{"formula": "alpha-Li3BN2", "case": "at a pressure of 10 GPa", "xc": "SOGGA", "volume [Å^3/atom]": 8.2, "measured": "Li3BN2 (P42/mnm) at ambient pressure: volume 9.45 Å³/atom (diffraction)"}